Computed values

Q: What does DFT-r2SCAN give for zircon-type CeSiO₄?
A: The volume is 13 Å3/atom.
As measured, CeSiO4 (I41/amd) has a volume of 12.49 Å³/atom (diffraction).

Q: What does DFT-r2SCAN give for millerite (NiS) in R3m?
A: The volume is 14 Å3/atom.
As measured, it has a volume of 14.02 Å³/atom (diffraction).

Task: estimate the DFT-r2SCAN result for Lu2Ge2O7 in C2/m.
Answer: volume 14 Å3/atom
In the lab, Lu2Ge2O7 (P41212) shows a volume of 12.43 Å³/atom (diffraction).

Task: estimate the DFT-PBEsol result for K2NbSbO6 in Fm-3m.
Answer: volume 13 Å3/atom

Q: What does r²SCAN+rVV10 give for rhombohedral SbSiSe₃ in R3̄, #148?
A: The volume is 26 Å3/atom.

Q: What does DFT-r2SCAN give for hexagonal MoH₂ in P6₃mc, #186?
A: The volume is 7 Å3/atom.

Q: What does DFT-r2SCAN give for orthorhombic BaHfSeS₂ in Pnma, #62?
A: The volume is 26 Å3/atom.

Q: What does r²SCAN+rVV10 give for rhombohedral TaMoTe₄ in R3m, #160?
A: The volume is 27 Å3/atom.

Q: What does DFT-r2SCAN give for orthorhombic DyTl₄ in Cmmm, #65?
A: The volume is 27 Å3/atom.

Q: What does DFT-r2SCAN give for rhombohedral KZn₄As₃ in R3̄m, #166?
A: The volume is 22 Å3/atom.

Q: What does rev-vdW-DF2 give for ThBi2Te in Cmcm?
A: The volume is 33 Å3/atom.

Task: estimate the DFT-r2SCAN result for SrLaAu4 in Imm2.
Answer: volume 25 Å3/atom

Task: estimate the r²SCAN+rVV10 result for triclinic Si₃Cl₄F₆ in P1̄, #2.
Answer: volume 20 Å3/atom

Task: estimate the r²SCAN+rVV10 result for rhombohedral La₂TeI₂ in R3̄m, #166.
Answer: volume 39 Å3/atom

Q: What does DFT-r2SCAN give for monoclinic LiBeN in P2₁/c, #14?
A: The volume is 8 Å3/atom.
Measurements on it find a volume of 8.58 Å³/atom (diffraction).

Q: What does r²SCAN+D4 give for tetragonal Zr₂Te in P4/nmm, #129?
A: The volume is 25 Å3/atom.